With PBEsol+U, we obtain for Cd3ZnSe4 (Cm) a volume of 26.6 Å³/atom.

With r2SCAN+D3(BJ), we obtain for tetragonal GeO2 a lowest optical phonon at the zone centre (negative if imaginary) of 164.3 cm⁻¹, a mean electronic relative permittivity of 3.984, a long-wavelength refractive index (mean over directions) of 1.996 and a birefringence (extraordinary less ordinary index) of 0.081. Experimentally, it has an electronic permittivity of 4.4 (along c) and a refractive index of 2.05 (tetragonal, rutile). Experimentally, GeO2 (hexagonal, P3121) has a size of the birefringence of 0.04.

Calculations on PtCr5 (Cmmm) with r²SCAN (remark: doubtful) yield a lowest optical phonon at the zone centre (negative if imaginary) of 92.14 cm⁻¹.

With PET-OMat-S (machine-learned potential), we obtain for AuPt5 (P-62m) a formation energy of 0.09 eV/atom.

Calculations on GaRb2AgF6 (P-3m1) with LDA yield an electron effective mass of 0.60 m_e.

Calculations on CuNi2Mo (P4/mmm) (on the lattice of MoPt2Cu) with PBEsol yield a resistivity times mean free path, ρλ (along c) of 11.06 10⁻¹⁶ Ω m².

With r²SCAN, we obtain for MgNi3C (Pm-3m) (remark: doubtful: the cells may be in different spin or electronic states, so their differences needn't come from the stated change) a volume of 10.8 Å³/atom.

Calculations on Be2Zn4S5Se (P3m1) with GW (G0W0 from r2SCAN) yield a calculated smallest direct gap of 3.415 eV.

Calculations on Hf2BiNaO6 (Imm2) (-1% uniaxial strain along [001]) with HISS+SOC yield a calculated smallest direct gap of 4.676 eV, an energy relative to the unstrained cell of 0.788 meV/atom and a uniaxial stress, positive in tension of -1.825 GPa.

Calculations on chalcopyrite GaAgS2 (+1.5% uniaxial strain along [001]) with HSE06 yield a volume of 21.8 Å³/atom. When unstrained GaAgS2 (I-42d) is measured, the volume is 21.30 Å³/atom (diffraction).

Calculations on La2Rh3Ni (R-3m) with PBEsol yield a bulk modulus of 146 GPa.

Calculations on ordered Sr0.5Ca0.5Te (R-3m) with r²SCAN yield a volume of 35.1 Å³/atom.

Calculations on delafossite InCuO2 (+1.2% shear strain between [11-20] and [1-100]) with r²SCAN yield an energy relative to the unstrained cell of 0.335 meV/atom and a shear stress of 0.654 GPa.

With HISS, we obtain for Cd2PbS3 (Imm2) a calculated band gap of 2.68 eV.

With MACE-MPA-0 (machine-learned potential), we obtain for ZnHg2MgO4 (Cm) a shear modulus (Hill average) of 23.37 GPa, a Young's modulus (Hill average) of 64.94 GPa, a highest zone-centre vibration of the computed cell of 502.3 cm⁻¹, a Poisson's ratio (Hill average) of 0.390, a longitudinal speed of sound in a polycrystal of 4.110 km/s and a transverse speed of sound in a polycrystal of 1.748 km/s.

With PET-MAD-S 1.6+D3(BJ) (machine-learned potential), we obtain for Au3RbTe2 (P-3m1) a formation energy of -0.34 eV/atom.